With DFT (r2SCAN), we obtain for tetragonal AgAlO2 in I-4m2, No. 119 a V/N of 13.6 A^3/atom. In experiments on AgAlO2 (P63/mmc), the volume is 11.09 Å³/atom (diffraction).
Calculations on tetragonal Fe4Ge3Hf4Si4 in I4/mmm, No. 139 with DFT (r2SCAN) yield a V/N of 14.5 A^3/atom.
With DFT (r2SCAN), we obtain for rhombohedral Cr5Ge in R-3m, No. 166 a V/N of 14.8 A^3/atom.
With DFT (r2SCAN), we obtain for anticotunnite Li2O a V/N of 7.6 A^3/atom. Experimentally, Li2O (Fm-3m) has a volume of 8.23 Å³/atom (diffraction).
Calculations on trigonal NScZr in P3m1, No. 156 with DFT (r2SCAN) yield a V/N of 16.2 A^3/atom.
With DFT (r2SCAN), we obtain for monoclinic CuLa2O5Y in P2_1/m, No. 11 a V/N of 16.0 A^3/atom.
With DFT (r2SCAN), we obtain for monoclinic Ge2IrY2 in C2/m, No. 12 a V/N of 20.7 A^3/atom.
With DFT (r2SCAN), we obtain for fcc Fe in Fm-3m, No. 225 a V/N of 12.1 A^3/atom. When it is measured, the volume is 11.89 Å³/atom (diffraction).
Calculations on NbOBr2F in Imm2 with rev-vdW-DF2 yield a V/N of 24.4 A^3/atom.
With DFT (r2SCAN), we obtain for Ca2PtGeP4 in P2/c a V/N of 20.8 A^3/atom.
With DFT (r2SCAN), we obtain for Fe6CoRh5 in Immm a V/N of 13.1 A^3/atom.
Calculations on tetragonal C6CaCo6Y5 in P-4m2, No. 115 with DFT (r2SCAN) yield a V/N of 15.4 A^3/atom.
Calculations on cubic Al4Fe3Zn in Im-3m, No. 229 with DFT-PBEsol yield a V/N of 12.0 A^3/atom.
With r2SCAN+rVV10, we obtain for monoclinic AlPdScTe5 in P2/m, No. 10 a V/N of 30.1 A^3/atom.
Calculations on trigonal Cu6Sn in P3, No. 143 with DFT (r2SCAN) yield a V/N of 14.4 A^3/atom.
With r2SCAN+U+rVV10, we obtain for triclinic Fe3(HPO4)(H2PO4)(OH)6·6H2O in P1, No. 1 a V/N of 8.1 A^3/atom.
With DFT (r2SCAN), we obtain for rhombohedral LiLuO2 in R-3m, No. 166 a V/N of 11.6 A^3/atom.
With r2SCAN+rVV10, we obtain for trigonal Cu7Se4 in P-3m1, No. 164 (NSP calculation) a V/N of 16.6 A^3/atom.
With DFT (r2SCAN), we obtain for tetragonal Nd2O6TiV in P4/mnc, No. 128 a V/N of 11.8 A^3/atom.
With r2SCAN+rVV10, we obtain for monoclinic O5P2 in P2_1/m, No. 11 a V/N of 11.6 A^3/atom. In experiments on O5P2 (Pnma), the volume is 11.69 Å³/atom (diffraction).
With r2SCAN+rVV10, we obtain for GeSb2O7 in P21212 a V/N of 10.8 A^3/atom.
Calculations on triclinic AuSe3 in P-1, No. 2 with optB86b-vdW yield a V/N of 22.8 A^3/atom.
Calculations on triclinic AgF2MoO4P in P-1, No. 2 with r2SCAN+rVV10 yield a V/N of 13.1 A^3/atom.
With r2SCAN+U, we obtain for triclinic Cr3NiO6 in P-1, No. 2 a V/N of 9.7 A^3/atom.